{"formula": "Cu2CdSnO4", "sg": "P-3m1, no. 164", "case": "ε_biax = -0.75% in the (0001) plane", "xc": "PW91", "magnetic moment per atom [μB/atom]": 0.00}
{"formula": "HfZrN2", "sg": "P3m1", "xc": "MS2", "remark": "doubtful: it includes the strain energy of another functional's geometry", "E_form [eV/atom]": -1.83}
{"formula": "In2SeS", "case": "two-dimensional crystal, -1.2% in-plane biaxial strain", "xc": "MS2", "calculated min. direct gap [eV]": 2.352}
{"formula": "SnGeSi2O8", "sg": "Immm, no. 71", "xc": "PBE", "E_form [eV/atom]": -1.97}
{"formula": "Sr2Ni2Al", "sg": "Fdd2, no. 43", "xc": "PBE", "largest atomic spin magnetic moment [μB]": 0.000}
{"formula": "Pd", "sg": "Fm-3m", "xc": "PBE", "V/N [A^3/atom]": 15.3, "measured": "volume 14.71 Å³/atom (diffraction)"}
{"formula": "Ti12In2TlSn", "sg": "P-6m2", "xc": "PBEsol", "V/N [A^3/atom]": 17.5}
{"formula": "AlB2-type TiB2", "sg": "P6/mmm", "case": "-3% biaxial strain in the (11-20) plane, other dimensions held", "xc": "r2SCAN", "remark": "without LO-TO splitting", "highest Γ-point phonon frequency [cm^-1]": 981}
{"formula": "rock-salt KCl", "sg": "Fm-3m", "case": "at 3 GPa", "xc": "r2SCAN", "a-axis lattice constant [angstrom]": 6.051, "ρ_calc [g/cm³]": 2.235, "average nearest-neighbor distance [angstrom]": 3.026, "minimum first-shell distance around Cl [angstrom]": 3.026, "d_max from Cl to its first coordination shell [angstrom]": 3.026, "relative change in volume ΔV/V0 [%]": -10.92, "measured": "KCl (fcc, Fm-3m) at ambient pressure: a = 6.293 Å (298 K); KCl (sylvine, Fm-3m) at ambient pressure: density 1984 kg/m³"}
{"formula": "titanium", "sg": "I4/mmm, no. 139", "xc": "PBEsol", "V/N [A^3/atom]": 16.5, "measured": "Ti (P63/mmc): volume 17.66 Å³/atom (diffraction)"}
{"formula": "CuBiF4", "sg": "R-3m", "xc": "PBE", "remark": "doubtful", "hole effective mass (harmonic mean over directions) [m₀]": 7.173}
{"formula": "Y2Zn17", "sg": "R-3m, no. 166", "case": "uniaxial ε_[0001] = +2.4%, ε⊥ = 0", "xc": "PBEsol", "average nearest-neighbor distance [angstrom]": 2.611, "minimum first-shell distance around Y [angstrom]": 3.099, "d_max from Y to its first coordination shell [angstrom]": 3.430}
{"formula": "Mo4Mn2B", "sg": "Fd-3m, no. 227", "xc": "PBE", "V/N [A^3/atom]": 13.4}
{"formula": "YCl3", "case": "sheet", "xc": "HSE06@PBE", "E_vac − E_CBM [eV]": 2.65}
{"formula": "TaV2MoSe6", "sg": "R3", "xc": "MS2", "remark": "doubtful", "calculated band gap [eV]": 0.00}
{"formula": "W2Se3Te", "sg": "P3m1, no. 156", "case": "P3m1 ordered phase, 6% dissimilar pairs", "xc": "PET-OMAD-S+D3(BJ) (machine-learned potential)", "V/N [A^3/atom]": 19.8}